First-principles data

Ru3Cu (Pmm2) by PET-OMAD-S (machine-learned potential) -> minimum optical phonon frequency ω_min at the Γ point (imaginary modes negative) 117.2 cm-1
WSiC2 (P63mc), +1.5% axial strain in the [11-20] direction by optB88-vdW -> density of states N(E) averaged over approximately EF ± 0.2 eV 0.348 states/eV per atom
Fe2IrNi5 (I4/mmm) by GGA-PBE -> lattice parameter along the a axis 5.080 angstrom, unit cell dimension c 7.275 angstrom, crystal density 10.57 g/cm^3, mean NN distance 2.540 angstrom, minimum distance from Ir to its nearest neighbors 2.540 angstrom, maximum first-shell bond length around iridium 2.556 angstrom
Hg4S2SeTe (P3m1) by GGA-PBE -> crystal density 7.336 g/cm^3, mean NN distance 2.659 angstrom, lattice parameter along the a axis 4.406 angstrom, mean distance between the mercury site and the 4 closest atoms 2.705 angstrom
SrCaAsI (Pmm2) by rev-vdW-DF2 -> minimum optical phonon frequency ω_min at the Γ point (imaginary modes negative) 32.11 cm-1
ZrNbO4 (P-4m2), -1.5% (001) biaxial strain by r²SCAN -> volume 10.7 Å3/atom
CuAu-ordered GaAlN2 by RPBE -> volume 11.5 Å3/atom
Sr2RuTaO6 (P4/mmm) by SevenNet-0 (machine-learned potential) -> volume 13.2 Å3/atom
boron nitride (BN) (P-6m2), +3% (0001) biaxial strain by optB88-vdW -> minimum optical phonon frequency ω_min at the Γ point (imaginary modes negative) 62.63 cm-1
NbAlN2 (P3m1) by LDA -> density of states N(E) averaged over approximately EF ± 0.2 eV 0.439 states/eV per atom, mean magnitude of the group velocity on the Fermi surface 3.048 10⁵ m/s
Ge2SSe (P21/m), ε = -2.4% along [100], all other strain components zero by HSE06@PBE -> calculated minimum direct band gap 1.474 eV; vs measured: unstrained Ge2SSe (alloy, Pnma): smallest direct gap 1.38 eV (polarised absorption and photoreflectance)
α-AuO2F6, at 3 GPa by rev-vdW-DF2 (remark: doubtful: the average over energy may be far from the value at the Fermi level itself, and can even change the other way) -> density of states N(E) averaged over approximately EF ± 0.2 eV 0.900 states/eV per atom
Zn2SSe (R3m), +1.2% axial strain in the [0001] direction by GGA-PBEsol -> lattice parameter along the a axis 3.876 angstrom, unit cell dimension c 19.29 angstrom, crystal density 4.799 g/cm^3, mean NN distance 2.357 angstrom, minimum distance from S to its nearest neighbors 2.328 angstrom, maximum first-shell bond length around sulfur 2.357 angstrom
SrAl2SnO6 (R32) by rigid-ion Morse (force field) -> volume 10.5 Å3/atom
hcp indium by GGA-PBEsol (remark: without LO-TO splitting) -> highest optical phonon frequency at Γ 122 cm-1
InGa2Al2As5 (Cm) by r²SCAN -> volume 23.8 Å3/atom
normal spinel copper(II) gallate by LDA -> density of states N(E) averaged over approximately EF ± 0.4 eV 0.497 states/eV per atom, spin polarization ratio near the Fermi energy -56.78 %, maximum atom-resolved spin moment 0.542 μ_B
VTeClBr (Imm2) by rSCAN (remark: doubtful: it includes the strain energy of another functional's geometry) -> enthalpy of formation -0.92 eV/atom
Ga5BN6 (R3) by GFN1-xTB (tight binding) -> minimum optical phonon frequency ω_min at the Γ point (imaginary modes negative) 111.5 cm-1
scheelite lanthanum niobate by HSE06 -> calculated energy band gap 5.74 eV; vs measured: LaNbO4 (C2/c): optical gap 4.35 eV (from a fit that allows for excitons, at an unstated temperature, by diffuse reflectance, on a powder)
Sc2H3Br3 (R32) by PBE+D3(BJ) (remark: without LO-TO splitting) -> highest optical phonon frequency at Γ 1478 cm-1
α-germanium monosulfide, +2% axial strain in the [001] direction by GW (G₀W₀@PBE) -> calculated minimum direct band gap 1.603 eV; vs measured: unstrained GeS (Pnma): smallest direct gap 1.6 eV (single crystal, room-temperature absorption)
GaAlSb2 (R3m), -1.5% axial strain in the [0001] direction by SevenNet-l3i5 (machine-learned potential) -> strain energy 1.134 meV per atom, uniaxial stress (+ tensile, − compressive) -0.801 GPa
NbVO5 (Cm), -1.2% biaxial strain in the (001) plane by GGA-PBEsol -> volume 12.8 Å3/atom
Co4HfZrSi4 (C2/m), under biaxial strain of +2% in the (100) plane, other dimensions fixed by GGA-PBE -> calculated energy band gap 0.00 eV
Ca3ZnO4 (Pm-3m) by GGA-PBE -> minimum optical phonon frequency ω_min at the Γ point (imaginary modes negative) -168.2 cm-1, linear birefringence (e-ray index minus o-ray index) 0.000
Ta2NbBiO10 (Amm2) by PET-MAD-S 1.6 (machine-learned potential) (remark: without LO-TO splitting) -> highest optical phonon frequency at Γ 982 cm-1
CaCo2O4 (Fd-3m) by PET-OMat-S (machine-learned potential) -> total energy with respect to the Pnma structure 61.67 meV per atom
CsCl-type rubidium bromide, lattice fixed to that of CsBr by GW (G₀W₀@PBE) -> calculated minimum direct band gap 6.390 eV; vs measured: unstrained RbBr (Fm-3m): band gap 7.7 eV (single crystal)
In3GaSe3S (P3m1), at 8 GPa by PBE+D3(BJ) (remark: without LO-TO splitting) -> highest optical phonon frequency at Γ 312 cm-1
TiSiC2 (P3m1), ε = -3% along [0001], all other strain components zero by r²SCAN -> orientationally averaged electronic relative permittivity εr,∞ 11.20, directionally averaged long-wavelength refractive index 3.346
potassium tungstate (K2WO4) (C2/m), +1.6% (001) biaxial strain by GGA-PBEsol -> minimum optical phonon frequency ω_min at the Γ point (imaginary modes negative) 30.27 cm-1